Computed values

LaO$_6$ScSnTi (space group F$\bar{4}$3m) was studied in SevenNet-0 (machine-learned potential), where its formation enthalpy equals -2.85 eV atom⁻¹.
CoZnO2 (space group Cm) (-3% biaxial strain in the (001) plane) was studied in PBE, where its calculated band gap equals 0.00 eV.
C$_2$MgY$_2$ (space group P$\bar{6}$m2) was studied in rev-vdW-DF2 (remark: doubtful), where its density of states within about 0.2 eV of the Fermi energy equals 0.122 states/eV per atom.
Si2CGe (space group P-4m2) (-1% biaxial strain in the (001) plane) was studied in GFN1-xTB (tight binding), where its V/N equals 16.1 Å3/atom.
Within MACE-MPA-0 (machine-learned potential), ordered LuTa$_{0.5}$Nb$_{0.5}$O$_4$ (space group P2) ((010) in-plane biaxial strain of +2.4%, no out-of-plane cell relaxation) is found to have an E$_{strained}$ − E$_{unstrained}$ of 17.25 meV per atom and an average in-plane normal stress (+ tensile, − compressive) of 8.945 GPa.
Within rev-vdW-DF2, PbSeSnTe (space group P4/mmm) ([001] axis strained uniaxially by +3%) is found to have a V/N of 33.1 Å3/atom.
AsPS$_6$V$_2$ (space group Cm) was studied in MACE-MPA-0 (machine-learned potential) (remark: doubtful: it includes the strain energy of another functional's geometry), where its formation enthalpy equals -0.44 eV atom⁻¹.
Ag2In (space group Pmm2) (+2.4% biaxial strain in the (100) plane) was studied in PBE+D3, where its density of states within about 0.4 eV of the Fermi energy equals 0.283 states/eV per atom and its average in-plane normal stress (+ tensile, − compressive) equals 2.083 GPa.
Within PBEsol, AlLaO$_3$ (space group I4/mcm) (+1.5% shear deformation between [110] and [001]) is found to have an E$_{strained}$ − E$_{unstrained}$ of 0.499 meV per atom and a shear stress σ$_s$ of 1.677 GPa.
PdSn$_4$ (space group Ccce) was studied in PBE (remark: doubtful), where its density of states within about 0.2 eV of the Fermi energy equals 0.334 states/eV per atom.
ordered SnSe$_{0.5}$Te$_{1.5}$ (space group P3m1) (lattice fixed to that of Mo$_2$SeTe$_3$) was studied in rev-vdW-DF2, where its density of states within about 0.2 eV of the Fermi energy equals 0.704 states/eV per atom.
Within PBE0, CuAu-ordered GaP$_{0.5}$As$_{0.5}$ is found to have a calculated band gap of 2.60 eV. As measured, GaP0.5As0.5 (alloy, F-43m) has a band gap of 2.0 eV (300 K).
NTi (biaxially strained by -3% in the (001) plane) was studied in LDA, where its density of states within about 0.2 eV of the Fermi energy equals 0.363 states/eV per atom, its ⟨v$_F$⟩ equals 7.879 10⁵ m/s, its E$_{strained}$ − E$_{unstrained}$ equals 44.84 meV per atom and its average in-plane normal stress (+ tensile, − compressive) equals -28.32 GPa.
T′-CuLa$_2$O$_4$ (space group I4/mmm) was studied in PBEsol (remark: doubtful), where its density of states within about 0.2 eV of the Fermi energy equals 0.132 states/eV per atom.
Co$_6$Ge$_6$Hf (space group P6/mmm) was studied in LDA (remark: doubtful: it includes the strain energy of another functional's geometry), where its formation enthalpy equals -0.39 eV atom⁻¹.
GeSi4C (space group Imm2) was studied in PBE, where its V/N equals 17.4 Å3/atom.
Within PET-OMat-S (machine-learned potential), Al$_2$AsGaLa$_2$ (space group Imm2) ((001) in-plane biaxial strain of +2.4%, no out-of-plane cell relaxation) is found to have an E$_{strained}$ − E$_{unstrained}$ of 11.40 meV per atom and an average in-plane normal stress (+ tensile, − compressive) of 3.000 GPa.
Within PBE, ordered In$_{0.75}$Ga$_{0.25}$P (space group Amm2) (+3.38% shear deformation between [100] and [010]) (remark: without LO-TO splitting) is found to have a highest Γ-point phonon frequency of 327 cm⁻¹.
Within MACE-MPA-0+D3(BJ) (machine-learned potential), AlB3N4 (space group Pmm2) (at 1.5 GPa) is found to have a frequency of the lowest Γ-point optical mode (negative values denote imaginary frequencies) of -243.8 cm⁻¹.
O$_3$PbZr (space group Amm2) (under an applied pressure of 1.5 GPa) was studied in HSE06, where its calculated band gap equals 3.67 eV.
Within PBE+U, tetragonal Fe₉GdGe₂ (space group I4₁/amd, no. 141) is found to have a calculated band gap on the k-point mesh, which may exceed the true gap (0 if below 0.1 eV) of 0.00 eV.
Within PBE, CdTe (biaxially strained by +1% in the (110) plane) is found to have an E$_{strained}$ − E$_{unstrained}$ of 0.729 meV per atom and an average in-plane normal stress (+ tensile, − compressive) of 0.619 GPa.
CoGeNiSi (space group P2$_1$/m) (biaxially strained by -2% in the (010) plane) was studied in PBEsol, where its density of states within about 0.2 eV of the Fermi energy equals 0.344 states/eV per atom, its E$_{strained}$ − E$_{unstrained}$ equals 3.700 meV per atom and its average in-plane normal stress (+ tensile, − compressive) equals -2.046 GPa.
β-N$_4$Si$_3$ (biaxially strained by -1% in the (0001) plane) was studied in PET-OMat-S (machine-learned potential), where its V/N equals 10.5 Å3/atom. Experimentally, unstrained N4Si3 (P63/m) has a volume of 10.42 Å³/atom (diffraction).
Mo2STe3 (space group Imm2) (+1% biaxial strain in the (010) plane, other dimensions held) was studied in rev-vdW-DF2, where its electron effective mass equals 0.64 m_e.
Within PBE+D3(BJ), ReSSe (space group P$\bar{3}$m1) is found to have a formation enthalpy of -0.26 eV atom⁻¹.
Within MACE-MPA-0 (machine-learned potential), ordered BaCd$_{0.5}$Hg$_{0.5}$O$_2$ (space group Pmn2$_1$) is found to have a K$_0$ of 54 GPa.
GeO$_4$Zn$_3$ (space group P4/mmm) was studied in rev-vdW-DF2, where its density of states within about 0.2 eV of the Fermi energy equals 0.063 states/eV per atom.
Within GW (G0W0@PBE), CuPt-type In$_{0.5}$Ga$_{0.5}$P (under an applied pressure of 1.5 GPa) is found to have a calculated band gap of 1.58 eV. Measurements on In0.5Ga0.5P (CuPt-ordered, R3m) at ambient pressure find a band gap of 1.85 eV (298 K, ordered alloy, smallest gap observed).
ordered In$_{0.5}$Ga$_{0.5}$Se (space group R3m) ((0001) in-plane biaxial strain of +2%, no out-of-plane cell relaxation) was studied in HSE06@PBE, where its calculated smallest valence-to-conduction band gap at the same k-point equals 0.362 eV.
Fe$_3$Ni$_8$Pt (space group Pmmm) (biaxially strained by -1.5% in the (100) plane) was studied in PBEsol, where its lattice constant a equals 3.601 Å, its b-axis lattice constant equals 3.489 Å, its cell length c equals 10.42 Å, its crystallographic density D$_x$ equals 10.55 g/cc, its average nearest-neighbour interatomic distance equals 2.439 Å and its distance from nickel to the closest atom in its first coordination shell equals 2.418 Å.
GeCSe4 (space group C2/m) was studied in HSEsol, where its calculated band gap equals 0.68 eV.